First-principles data

crystal, space group, case, functional, remark, result, measured
In5Sn intermetallic, C2, -, AM05, -, electronic density of states near the Fermi level (within about 0.2 eV) 0.473 states/eV per atom, -
Mg2ScTaO6, R3, +1.5% biaxial strain in the (0001) plane, r2SCAN meta-GGA, -, lowest optical phonon frequency at Γ (imaginary shown as negative) 193.4 cm^-1; mean high-frequency relative permittivity 4.015; orientationally averaged refractive index in the long-wavelength limit 2.004; Δn (n_e − n_o) -0.047, -
YMgAl intermetallic, P-62m, -, r2SCAN meta-GGA, -, "ρ_ab (phonon-limited, 300 K) 66.78 micro-ohm cm; phonon-induced electrical resistivity in the c direction at 300 K 70.30 micro-ohm cm; electron-phonon coupling parameter 0.547; electron mean free path (EMFP) at 300 K 3.793 nm", -
fluorite calcium fluoride, -, shear strain of +1.12% between the [110] and [001] directions, DFT-LDA, -, lowest optical phonon frequency at Γ (imaginary shown as negative) 277.2 cm^-1, -
AgBiSTe, R3m, -, TASK, -, calculated E_gap 1.05 eV, -
NiAu2Cu intermetallic, Pmmm, -, WC, -, electronic density of states near the Fermi level (within about 0.2 eV) 0.518 states/eV per atom; average band velocity magnitude at E_F 5.222 10⁵ m/s, -
indium antimonide, P4/nmm, -, DFT-LDA, -, average volume per atom 27.0 A^3/atom, InSb (F-43m): volume = 33.98 Å³/atom (diffraction)
CdHg3SSeTe2, Amm2, -, HSE06 hybrid DFT, -, E_form -0.34 eV atom⁻¹, -
TiRu4Al3 intermetallic, P4/mmm, -, DFT (PBEsol), -, average volume per atom 13.4 A^3/atom, -
NaScBi2O6, R3, -, r2SCAN+D3(BJ)-ATM, doubtful, mean high-frequency relative permittivity 5.839; orientationally averaged refractive index in the long-wavelength limit 2.416, -
ScMn5 intermetallic, F-43m, -, DFT-LDA, not the ground state; doubtful, average volume per atom 11.6 A^3/atom, -
scandium copper selenide ScCuSe2, P-421m, -, GAM, -, hole eff. mass (directional harmonic avg.) 0.663 m0; arithmetic mean of the Voigt and Reuss shear moduli 24.02 GPa; polycrystalline Young's modulus (Hill) 62.56 GPa; elastic tensor component C11 82.44 GPa; elastic tensor component C12 38.82 GPa, -
BaPt2In intermetallic, R-3m, -, r2SCAN+rVV10, -, electronic density of states near the Fermi level (within about 0.2 eV) 0.393 states/eV per atom; average band velocity magnitude at E_F 5.848 10⁵ m/s, -
VS, Cm, -, HSE06 hybrid DFT, "doubtful: a missing or small moment may come from starting with too little spin, or none", calculated E_gap 0.00 eV, -
AuCu4Ag intermetallic, F-43m, -, r2SCAN meta-GGA, -, ρ 11.46 g/cm³; average nearest-neighbor distance 2.568 Å; lattice parameter a 6.867 Å; average Ag-site bond length (16 nearest neighbors) 2.879 Å, -
GePTe3, R-3, +3% biaxial strain in the (0001) plane, DFT-LDA, -, calculated E_gap 0.00 eV, -
SrHfNiAs2, I-4m2, -, r2SCAN+rVV10, -, average volume per atom 21.3 A^3/atom, -
hafnium scandium boride HfScB4, P6/mmm, "superlattice, 2/2 stacking", DFT-LDA, -, calculated E_gap 0.00 eV, -
SbB3P2As2, P3m1, -, GFN1-xTB (tight binding), without LO-TO splitting, highest Γ-point phonon frequency 778 cm^-1, -
Pd3InSnBi intermetallic, R3, fixed Au3InSnBi cell, HSE06 hybrid DFT, -, lowest optical phonon frequency at Γ (imaginary shown as negative) 39.05 cm^-1, -
SiN2, Pa-3, "uniaxial [110] strain of +1.5%, laterally clamped", r2SCAN+D3(BJ), -, ΔE vs. the undeformed cell 4.335 meV/atom; axial stress under uniaxial loading (tensile positive) 12.60 GPa, -
cadmium selenide, P42/mnm, -, HSE06 hybrid DFT, -, calculated minimum direct energy gap 1.685 eV, CdSe (P63mc): band gap = 1.75 eV (n-type)
copper aluminum tin sulfide CuAlSnS4, I-4, -, SevenNet-l3i5 (machine-learned potential), -, bulk elastic modulus 39 GPa, -
Cd5Zn3Se4Te4, R3m, -, BEEF-vdW, doubtful: so small a gap may close between the k-points, calculated E_gap 0.08 eV, -
scandium hafnium telluride Sc2HfTe4, Cmmm, -, HSE06 hybrid DFT, -, lowest optical phonon frequency at Γ (imaginary shown as negative) 23.29 cm^-1, -
strontium copper sulfide SrCu2S2, P-3m1, -, PBEsol+D3, -, E_form -1.01 eV atom⁻¹, -
tantalum tungsten vanadium carbide Ta2WV2C5, P3m1, -, DFT (PBEsol), doubtful, intrinsic resistivity at 300 K 77.7 micro-ohm cm, -
palladium platinum antimonide PdPtSb2, P-3m1, -, HSE06 hybrid DFT, -, calculated E_gap 0.00 eV, -
calcium silver magnesium silicide CaAgMgSi2, I-4m2, -, HISS, -, average volume per atom 19.9 A^3/atom, -
AgCu4 intermetallic, I4/m, -, PET-OMAD-S (machine-learned potential), -, average volume per atom 12.4 A^3/atom, -
Hf3SeS4Te, P1, -, PET-OMat-S+D3(BJ) (machine-learned potential), -, arithmetic mean of the Voigt and Reuss shear moduli 25.24 GPa; polycrystalline Young's modulus (Hill) 60.25 GPa; Γ-point frequency of the computational cell's topmost phonon branch 311.4 cm^-1; ΔH_mix relative to Hf3Se5Te (R3) and Hf3S5Te (R3) 0.744 meV/atom; isotropic Poisson ratio (VRH) 0.194, -
MgCu2GeTe2Se2, Fmm2, -, AM05, -, Γ-point frequency of the computational cell's topmost phonon branch 270.9 cm^-1, -